* BaSrF4 (space group P4/nmm): DFT (PBEsol) mass density 4.732 g cm⁻³, mean NN distance 2.562 Å, a 4.197 Å, c-axis length 11.99 Å, mean bond length between the Ba site and its 8 nearest neighbours 2.633 Å
* cadmium iodide, sheet: DFT-LDA EA 4.01 eV
* cubic barium aluminum tantalate (space group Fm3̄m): DFT (r2SCAN) (remark: doubtful: it includes the strain energy of another functional's geometry) E_f -3.30 eV per atom
* monoclinic iridium platinum nickel silicide IrPtNi₂Si₄ (space group Pm): PET-OMat-S (machine-learned potential) (remark: without LO-TO splitting) highest-frequency Γ mode without LO–TO splitting 407 cm^-1
* SiC (space group P3m1), -0.75% biaxial strain in the (0001) plane: DFT (PBE) lowest optical phonon frequency at Γ (imaginary shown as negative) 164.6 cm^-1, average electronic part of the relative permittivity 7.050; vs lab value: unstrained SiC (3C, F-43m): electronic permittivity = 6.38 (298 K)
* monoclinic tantalum vanadium selenide Ta₃VSe₁₀ (space group Cm), (001) in-plane biaxial strain of +2%: MACE-MPA-0 (machine-learned potential) (remark: doubtful: it relaxed to a cell whose proportions differ from the given one's by over 8%) atomic volume 31.0 Å³ per atom
* orthorhombic TiGeO₄ (space group Pnc2): DFT (PBEsol) atomic volume 9.8 Å³ per atom
* orthorhombic magnesium zirconium oxide MgZr₂O₅ (space group Cmcm): TPSS effective mass of electrons 1.54 m0
* trigonal Al₂In₂ScYN₆ (space group P3m1), ε_[0001] = -0.5%, uniaxial: DFT (PBEsol) avg. transverse strain εT 0.101 %
* PbHgSeTe (space group Pmm2): PET-OMat-S (machine-learned potential) atomic volume 38.9 Å³ per atom
* trigonal mercury gallium aluminum oxide Hg₂GaAlO₄ (space group P3̄m1): SevenNet-l3i5 (machine-learned potential) lowest optical phonon frequency at Γ (imaginary shown as negative) -25.30 cm^-1
* monoclinic yttrium scandium indium nitride YScInN₃ (space group C2/m), ordering with C2/m symmetry, 57% of pairs unlike: DFT-LDA (remark: doubtful: it includes the strain energy of another functional's geometry) E_f -1.43 eV per atom
* tetragonal LaSmSb₂Te₂ (space group P4mm): PET-OMat-S (machine-learned potential) atomic volume 30.4 Å³ per atom
* Ru2Ge3 (space group P-4c2), +1.5% biaxial strain in the (001) plane, other dimensions held: mBJ (remark: doubtful: the gap is so narrow that the bands may be inverted) directionally averaged hole effective mass (harmonic mean) 0.284 m0
* ScAlSi2O7 (space group C2): SevenNet-l3i5 (machine-learned potential) lowest optical phonon frequency at Γ (imaginary shown as negative) 105.5 cm^-1
* HfZr3TiN5 (space group Cm): DFT (PBE) mean density of states in a window of roughly ±0.2 eV centred on EF 0.359 states/eV per atom
* bcc gold: DFT-LDA atomic volume 16.9 Å³ per atom; vs lab value: Au (Fm-3m): volume = 16.88 Å³/atom (293 K, diffraction)
* orthorhombic tin monoxide (space group Pmn2₁), +1.8% shear, axes [001] and [100]: PBE+D3(BJ) static relative permittivity 15.1; vs lab value: unstrained SnO (tP4, P4/nmm): static permittivity = 9.72
* Heusler Zn₂CuAu: PBE+D3 E_f -0.25 eV per atom
* ilmenite-type MnGeO3 (space group R-3), +2% uniaxial strain along [0001]: DFT (PBE) magnetization M 0.00 Bohr magnetons per atom
* hexagonal ZrSiC₂ (space group P6₃mc), (0001) in-plane biaxial strain of +0.75%: DFT (PBE) a 3.338 Å, c-axis length 11.26 Å, mass density 4.380 g cm⁻³, mean NN distance 1.987 Å, smallest first-neighbour distance of silicon 1.905 Å, longest Si bond length in the first coordination shell 2.008 Å
* BeCdNCl (space group P3m1), at 20 GPa: PET-OMAD-S (machine-learned potential) lowest optical phonon frequency at Γ (imaginary shown as negative) 110.6 cm^-1
* orthorhombic scandium tantalum niobium oxide Sc₂TaNbO₈ (space group Immm): MACE-MPA-0 (machine-learned potential) E_f -3.23 eV per atom
* monoclinic barium gallium arsenide BaGa₂As₂ (space group P2₁/c): PBE+D3(BJ) (remark: doubtful: it includes the strain energy of another functional's geometry) E_f -0.65 eV per atom
* cubic intermetallic NiCu₂ (space group Fm3̄m): MACE-MPA-0 (machine-learned potential) longitudinal sound speed in the polycrystalline material 3.821 km/s, speed of sound (shear waves, polycrystal) 0.946 km/s, elastic Debye temperature θD 133.2 K
* orthorhombic HfGe₂TiO₈ (space group C222): LAK (remark: doubtful: it includes the strain energy of another functional's geometry) E_f -2.70 eV per atom
* monoclinic tin silicide Sn₅Si₇ (space group Cm), (001) in-plane biaxial strain of -1%: PET-OMAD-S (machine-learned potential) strain energy per atom 1.810 meV atom⁻¹, half-trace of the in-plane stress tensor (compression negative) -1.155 GPa
* rhombohedral AlBN₂ (space group R3m), (0001) in-plane biaxial strain of -1%: PET-OMat-S (machine-learned potential) (remark: without LO-TO splitting) highest-frequency Γ mode without LO–TO splitting 1003 cm^-1
* Pd8In2Se (space group P4/mmm): DFT (r2SCAN) mean density of states in a window of roughly ±0.4 eV centred on EF 0.317 states/eV per atom
* cubic barium zirconium titanium oxide Ba₂ZrTiO₆ (space group Fm3̄m), ε_[110] = +1%, uniaxial: DFT (PBEsol) lowest optical phonon frequency at Γ (imaginary shown as negative) 100.1 cm^-1
* NaNO2 (space group Imm2), +1.6% uniaxial strain along [001]: BLYP+D3(BJ) lowest optical phonon frequency at Γ (imaginary shown as negative) 147.0 cm^-1
* tetragonal calcium lithium silicide CaLi₂Si₂ (space group I4/mmm), at 6 GPa: DFT (PBEsol) atomic volume 16.9 Å³ per atom